DFT results

- W2Ta3 (C2/m): SevenNet-0 (machine-learned potential) bulk modulus B 239 GPa [observed: Ta0.6W0.4 (alloy, Im-3m): bulk modulus 237.9 GPa (298 K, ultrasonic pulse superposition)]